Simulation summary

| crystal | symmetry | case | measured | functional | remark | result |
|---|---|---|---|---|---|---|
| MgZnHgO$_{3}$ | P2/m | - | - | DFT-HSE06 | - | mean distance from Zn to its 6 nearest neighbours 2.140 Å; mean distance from Mg to its 6 nearest neighbours 2.129 Å |
| Al$_{2}$TeSe$_{4}$ | I4/m | (001) in-plane biaxial strain of +1% | - | r2SCAN+D3(BJ) | - | calculated band gap 1.7 eV |
| Hf2TiRh | P4/mmm | - | - | PET-OMat-S (machine-learned potential) | - | bulk modulus 132 GPa |
| Ca$_{2}$AgY | P4mm | - | - | TPSS | - | formation energy -0.1 eV per atom |
| Mo3Ir | Pm-3n | - | - | DFT-r2SCAN | - | bulk modulus 301 GPa |
| L12 PdCu3 | Pm-3m | - | volume = 12.56 Å³/atom (diffraction) | DFT (LDA) | - | volume 12 Å³ per atom |
| Zr2Hf3Ir | R-3m | - | - | DFT-HSE06 | - | density of states within about 0.2 eV of the Fermi level 0.862 states/eV per atom |
| TiAg$_{2}$ | P6/mmm | - | - | EAM (force field) | - | shear modulus (Hill average) 31.44 GPa; Young's modulus (Hill average) 86.51 GPa; elastic constant C11 174.0 GPa; elastic constant C12 101.1 GPa; elastic constant C13 66.47 GPa; elastic constant C33 230.5 GPa |
| KIn$_{2}$ | Imma | - | - | DFT-r2SCAN | - | density 4.666 g/cm³; mean distance to the nearest neighbour 3.184 Å; lattice constant a 5.092 Å; lattice constant b 8.674 Å; lattice constant c 8.662 Å; mean distance from the K site to its 14 nearest neighbours 3.776 Å |
| InBiTa$_{2}$O$_{8}$ | P-1 | - | - | SevenNet-0 (machine-learned potential) | - | volume 13 Å³ per atom |
| CrNi$_{2}$Ag | P4/mmm | - | - | MACE-MPA-0 (machine-learned potential) | - | formation energy 0.2 eV per atom |
| ScGeS | P4/nmm | - | - | LDA (VWN) | - | density of states within about 0.2 eV of the Fermi level 0.328 states/eV per atom |
| B1 AlN | - | under 20 GPa pressure | AlN (P63mc) at ambient pressure: volume = 10.43 Å³/atom (diffraction) | DFT-r2SCAN | - | volume 8 Å³ per atom |
| Mn$_{3}$Mo | Immm | (001) in-plane biaxial strain of -1.6% | - | DFT-PBEsol | - | lowest optical phonon at the zone centre (negative if imaginary) 138.8 cm⁻¹ |
| Cu$_{3}$TaS$_{2}$Te$_{2}$ | Cmm2 | under 4 GPa pressure | - | HSE12s | - | calculated smallest direct gap 2.155 eV |
| RbNaCdF$_{6}$ | P312 | - | - | DFT-r2SCAN | doubtful: two programs disagree under PBEsol | lattice constant c 5.871 Å; shortest distance from F to its first shell of neighbours 2.053 Å |
| Ta3CrMo2 | P4/mmm | - | - | MS-B86bl | - | formation energy -0.1 eV per atom |
| KInO2 | P63/mmc | - | - | MN15 | - | calculated smallest direct gap 5.352 eV |
| SrCu$_{2}$Sn$_{2}$ | C2/m | uniaxial ε_[001] = +2%, ε$_{⊥}$ = 0 | - | DFT-r2SCAN | - | mean distance to the nearest neighbour 2.731 Å; shortest distance from Sr to its first shell of neighbours 3.203 Å; longest distance from Sr to its first shell of neighbours 3.858 Å |
| NaLiRaSnSe$_{4}$ | I-4 | - | - | DFT-PBEsol | - | formation energy -1.1 eV per atom |
| B1 BaO | - | - | - | DFT-r2SCAN | - | volume 21 Å³ per atom |
| Cu$_{3}$AsTe$_{4}$ | P-43m | under 0.5 GPa pressure | - | PBEsol+D3(BJ) | - | density of states within about 0.2 eV of the Fermi level 0.438 states/eV per atom |
| ordered In$_{2}$S$_{2}$Te$_{0.5}$Se$_{0.5}$ | Imm2 | - | - | DFT-HSE06 | doubtful | hole mass (harmonic mean over directions) 3.075 m_e |
| SrCa$_{4}$Mg | P4/mmm | - | - | DFT-r2SCAN | - | formation energy 0.0 eV per atom |